Computed values

- GaAl2Sb3 in P3m1, +2.4% uniaxial strain along [0001]: PET-OMAD-S (machine-learned potential) volume 29.4 Å³/atom
- IrNi3Si4 in Pmc21: GFN1-xTB (tight binding) (remark: doubtful: it relaxed to a cell whose proportions differ from the given one's by over 8%) volume 14.3 Å³/atom
- Ti8CN3 in P2/m, at 6 GPa: GFN1-xTB (tight binding) (remark: doubtful: it relaxed to a cell whose proportions differ from the given one's by over 8%) volume 12.0 Å³/atom
- Sb2RuFeO6 in C2/m: PBE volume 12.8 Å³/atom
- 2H delafossite copper aluminum oxide, -2.4% biaxial strain in the (0001) plane: PET-OMat-S (machine-learned potential) volume 9.8 Å³/atom [measured: unstrained CuAlO2 (P63/mmc): volume = 9.99 Å³/atom (diffraction)]
- Ti3CrCN3 in Cm: PBEsol volume 9.2 Å³/atom
- YGaN2 in R-3m: PBEsol volume 11.8 Å³/atom
- HfNiSi in F-43m, +3% biaxial strain in the (001) plane: PBEsol volume 16.2 Å³/atom
- MgPbN2 in R-3m: WC volume 12.8 Å³/atom
- CdSnP2 in R3m: PET-OMAD-S (machine-learned potential) volume 25.2 Å³/atom
- ordered TaTiS2.5Se1.5 in Pm: PBE+D3(BJ) volume 19.6 Å³/atom
- CuPt-ordered In0.5Ga0.5P in R3m: GFN1-xTB (tight binding) volume 24.1 Å³/atom
- Pb3Si5 in P3m1: PBE volume 27.4 Å³/atom
- PbHgSe2 in P3m1: PBEsol volume 33.2 Å³/atom
- K2BiNbO6 in Fm-3m, at 2 GPa: PET-OMat-S (machine-learned potential) volume 14.1 Å³/atom
- AlC in P63/mmc: PBE volume 11.6 Å³/atom